At the PET-OMAD-S (machine-learned potential) level, the scandium indium gallium oxide Sc2InGaO6 (space group R3) (+3% [1-100] uniaxial strain) shows a mean atomic volume of 11.5 A^3/atom.
At the PBE+D3(BJ) level, ReSnS2Se2 (space group P3m1) (under biaxial strain of -2% in the (0001) plane) shows a mean atomic volume of 20.3 A^3/atom.
At the PET-MAD-S 1.6 (machine-learned potential) level, fluorite-type BaCl2 (+1.5% [001] uniaxial strain) shows a mean atomic volume of 33.2 A^3/atom. As measured, unstrained BaCl2 (Fm-3m) has a volume of 32.95 Å³/atom (diffraction).
According to DFT (r2SCAN), PtNi4Cu5 (space group P4/mmm) has a mean atomic volume of 11.5 A^3/atom.
At the PET-OMat-S (machine-learned potential) level, Cd2SSe (space group P4/mmm) (started as Pmm2) shows a mean atomic volume of 22.3 A^3/atom.
According to r²SCAN+D3(BJ), Ti2CSe2 (space group I4/mmm) (at 6 GPa) has a mean atomic volume of 17.0 A^3/atom.
At the PET-OMat-S (machine-learned potential) level, SnAs2Se4 (space group I-4m2) shows a mean atomic volume of 25.0 A^3/atom.
According to DFT (PBE), ScLaSi2O7 (space group C2) has a mean atomic volume of 13.1 A^3/atom.
At the DFT (PBEsol) level, HfSi3C4 (space group P3m1) (under 6 GPa) shows a mean atomic volume of 11.3 A^3/atom.
According to revPBE, MgGePBi (space group R3m) (under 4 GPa) has a mean atomic volume of 25.1 A^3/atom.
At the DFT (PBE) level, Mg2Zn (space group I4/mmm) shows a mean atomic volume of 19.6 A^3/atom.
According to MACE-MPA-0 (machine-learned potential), the tantalum niobium carbide Ta2NbC3 (space group Ima2) has a mean atomic volume of 12.4 A^3/atom.
According to r²SCAN+rVV10, MnMg (space group Pm-3m) (remark: not the ground state) has a mean atomic volume of 18.0 A^3/atom.
According to MACE-MPA-0 (machine-learned potential), calcite-type AlBO3 (space group R-3c) has a mean atomic volume of 8.2 A^3/atom. When it is measured, the volume is 7.91 Å³/atom (diffraction).
At the SevenNet-l3i5 (machine-learned potential) level, Hf2CN (space group P4/mmm) shows a mean atomic volume of 12.1 A^3/atom.
According to CHGNet 0.3.0 (machine-learned potential), the niobium oxide NbO2 (space group I41/amd) has a mean atomic volume of 12.7 A^3/atom. In the lab, NbO2 (I41/a) shows a volume of 11.69 Å³/atom (diffraction).
At the PBE+D3(BJ) level, SbBa3 (space group Fm-3m) shows a mean atomic volume of 39.2 A^3/atom.
At the DFT (LDA) level, Mg3Sb2 (space group P-3m1) shows a mean atomic volume of 25.3 A^3/atom. Measurements on it find a volume of 26.18 Å³/atom (diffraction).
At the SevenNet-l3i5 (machine-learned potential) level, bct Sn (space group I4/mmm) (remark: doubtful: it relaxed to a cell whose proportions differ from the given one's by over 8%) shows a mean atomic volume of 28.0 A^3/atom. In the lab, it shows a volume of 29.51 Å³/atom (diffraction).
According to DFT (PBE), In2PAs (space group P3m1) has a mean atomic volume of 28.0 A^3/atom.
At the GFN1-xTB (tight binding) level, bcc Ti (under 3 GPa) shows a mean atomic volume of 17.4 A^3/atom. In experiments on Ti (Im-3m) at ambient pressure, the volume is 17.68 Å³/atom (298 K, diffraction).
According to PET-OMat-S (machine-learned potential), AlZr6SiC4 (space group P-6m2) has a mean atomic volume of 15.6 A^3/atom.
At the DFT (LDA) level, the hafnium silicide HfSi (space group Cmmm) shows a mean atomic volume of 16.6 A^3/atom. Measurements on HfSi (Pnma) find a volume of 16.97 Å³/atom (diffraction).
According to GFN1-xTB (tight binding), B3 AlAs (under biaxial strain of +0.75% in the (001) plane) has a mean atomic volume of 21.8 A^3/atom. As measured, unstrained AlAs (F-43m) has a volume of 22.67 Å³/atom (diffraction).